Calculations on Y substituting for La (Y_La) in 3R-LaCuO₂ (on 1 of 8 sublattice sites) with rev-vdW-DF2 yield a computed widest gap near the Fermi level of 2.574 eV and a computed gap between filled and empty levels of 2.574 eV.
Calculations on Pb substituting for As (Pb_As) in NbSiAs [P4/nmm] (on 1 of 8 sublattice sites) with r2SCAN yield a lattice constant a of 3.525 Å, a lattice constant c of 8.002 Å, a mean distance from the doped site to its 9 nearest neighbours of 2.934 Å and a change in volume per atom of 2.303 %.
With r2SCAN, we obtain for a (110) slab of Li₂PdAl [F4̄3m] (t_film = 6.5 Å) (remark: doubtful: it includes the strain energy of another functional's geometry) a surface energy of 1.0 J/m².
With PBE, we obtain for a (010) slab of beta-tungsten diphosphide (t_film = 16.8 Å) a computed band gap of 0.0 eV. As measured, bulk WP2 (Cmc21) has a band gap of 0 eV (a metal, no gap).